When the (100) surface of BaFe2S4 in I4/m, tetragonal (slab thickness = 3.6 Å) is calculated with PBE (remark: doubtful), the workfunction is 4.29 eV.

When neutral antisite Sb on the Se sublattice (Sb_Se) (next to 1 Bi and 5 Sb) in a sheet of BiSb3Se2Te4 (calculated in a cell of 20 atoms) is calculated with PBEsol, the workfunction is 4.89 eV.

When a 2D sheet of TaSn2Se6 is calculated with PBEsol, the workfunction is 5.36 eV.

We ran PBEsol on the (11-20) surface of VN in P63mc (7.4 Å film) and found that its workfunction is 4.05 eV. Experimentally, VN (Fm-3m) has a work function of 2.75 eV (thermionic emission).

When the (11-20) surface of Ru3Cu in P-6m2, hexagonal (slab thickness = 4.1 Å) is calculated with PBE, the workfunction is 4.36 eV.

When the (11-20) surface of La3ScGe3 in P-6m2, hexagonal (slab thickness = 7.0 Å) is calculated with r2SCAN, the workfunction is 3.49 eV.

We ran PBE on a (001) film of NbC (about 11 Å thick, with Ti for the outermost Nb) and found that its workfunction is 3.92 eV.

We ran r2SCAN+rVV10 on the (110) surface of PtPdCo2 in Pmmm (6.5 Å film) and found that its workfunction is 5.02 eV.

When the (0001) surface of NbMo2 in P-3m1, trigonal (slab thickness = 5.6 Å) is calculated with PBE, the workfunction is 3.81 eV.

When a 2D sheet of tantalum disulphide in R-3m, rhombohedral (3-layer stack) is calculated with LDA, the workfunction is 5.36 eV. Experiment gives TaS2 (P63/mmc) a work function of 5.6 eV.

We ran PBEsol on the (110) surface of MgLu2Ga in Fm-3m, cubic (slab thickness = 5.0 Å) and found that its workfunction is 3.81 eV.

When the (11-20) surface of Ti4C3N in R-3m (6.1 Å film) is calculated with r2SCAN, the workfunction is 3.44 eV.

When a sheet of WTe2 in Pmn21 (2 layers) is calculated with r2SCAN+rVV10, the workfunction is 4.55 eV. Experiment gives WTe2 (Pmn21) a work function of 4.9 eV ((001) face, laser ARPES).

When a 2D sheet of W4Te3S5 is calculated with PBE (remark: doubtful), the workfunction is 5.00 eV.

When the (110) surface of KTl2Bi in Fm-3m, cubic (slab thickness = 11.5 Å) is calculated with revPBE (remark: doubtful), the workfunction is 2.91 eV.

We ran PBE on the (10-10) surface of TiAlC2 in R-3m, rhombohedral (slab thickness = 3.6 Å) and found that its workfunction is 4.04 eV.

When the (010) surface of CoNiGe2 in Pmc2_1, orthorhombic (slab thickness = 6.0 Å) is calculated with PBE, the workfunction is 4.35 eV.

When a slab model of the (100) surface of W3Ge2Si4 (~12 Å slab cut parallel to {112} of the tetragonal parent structure, with Pt occupying the outermost Si sites) is calculated with LDA, the workfunction is 4.93 eV.

When the (0001) surface of cobalt titanium trioxide in R-3, rhombohedral (slab thickness = 9.2 Å) is calculated with PBEsol, the workfunction is 4.78 eV.

We ran PBE on the (110) surface of ScTaGe4 in F222 (6.7 Å film) and found that its workfunction is 4.40 eV.

We ran PBE+D3(BJ) on a sheet of Ta2NiSe5 in Cmcm (2 layers) and found that its workfunction is 4.93 eV.

We ran r2SCAN on a 2D sheet of PbBi2Te4 in R3m, rhombohedral (2-layer stack) (remark: doubtful) and found that its workfunction is 5.71 eV.

When the (010) surface of AgInSn in Cm, monoclinic (slab thickness = 4.3 Å) is calculated with PBE, the workfunction is 4.05 eV.

When a slab model of the (110) surface of HfPd2 (ca. 10 Å thick, outermost palladium exchanged for gold) is calculated with PBE, the workfunction is 4.49 eV.